| crystal | symmetry | case | method | remark | result | measured |
|---|---|---|---|---|---|---|
| Na2La2Si3O10 | No. 139 | F_O (site 2 of 4), 5% F substitution | r2SCAN+D3(BJ) | doubtful | computed widest gap near the Fermi level 2.883 eV | - |
| MgZnSSe | No. 156 | V_Se (q = 0) (next to 4 Mg), 48-atom supercell | r2SCAN meta-GGA | - | computed widest gap near the Fermi level 1.735 eV; computed gap between filled and empty levels 1.735 eV | - |
| SrSnO3 | Imma | N substituting for O (3-fold site), 1 in 24 | HSE06@PBE | - | computed widest gap near the Fermi level 2.186 eV; computed gap between filled and empty levels 2.186 eV; net spin moment of the cell 1 μB; largest spin moment on one atom 0.275 μB | undoped SrSnO3 (perovskite, Pnma): optical gap 4.06 eV |
| cubic CaZrO3 | Pm-3m | - | AM05 | - | computed widest gap near the Fermi level 3.266 eV; computed gap between filled and empty levels 3.266 eV | - |
| Cd10SSe9 | No. 1 | V_Se (q = 0) (site 6 of 9), 40-atom supercell | r2SCAN meta-GGA | - | computed widest gap near the Fermi level 1.472 eV; computed gap between filled and empty levels 1.472 eV | - |
| TiO2-II | No. 60 | - | GFN1-xTB (tight binding) | - | computed widest gap near the Fermi level 2.037 eV; computed gap between filled and empty levels 2.037 eV | TiO2 (Pbcn): band gap 3.18 eV (powder, nanostructure, valence-loss EELS and UV-VIS diffuse reflectance) |
| MoSSe | P-6m2 | neutral Se-on-S antisite, 24-atom cell | HSE06@PBE | - | computed widest gap near the Fermi level 1.177 eV; computed gap between filled and empty levels 1.177 eV | MoSSe (Janus 1H monolayer, P3m1): optical gap 1.75 eV (monolayer, 77 K, photoluminescence) |
| hafnium zirconium titanium oxide HfZrTi2O8 | No. 8 | Al_Ti (site 1 of 2), 1 in every 6 substituted | DFT (PBEsol) | - | computed widest gap near the Fermi level 2.686 eV; computed gap between filled and empty levels 0.000 eV | - |
| manganese sulfide MnS | No. 119 | O_i (q = 0), 32-atom supercell | DFT (PBE) | - | computed widest gap near the Fermi level 0.413 eV; computed gap between filled and empty levels 0.218 eV | - |
| lithium niobium sulfide LiNbS3 | No. 148 | Zn_Li, 1 in every 6 substituted | DFT (PBEsol) | - | computed widest gap near the Fermi level 0.594 eV; computed gap between filled and empty levels 0.000 eV | - |
| Al6P3Sb2As | No. 5 | - | DFT (PBE) | - | computed widest gap near the Fermi level 0.823 eV; computed gap between filled and empty levels 0.823 eV | - |
| lead zirconium titanium oxide Pb2ZrTiO6 | No. 99 | - | mBJ | - | computed widest gap near the Fermi level 2.416 eV; computed gap between filled and empty levels 2.416 eV | - |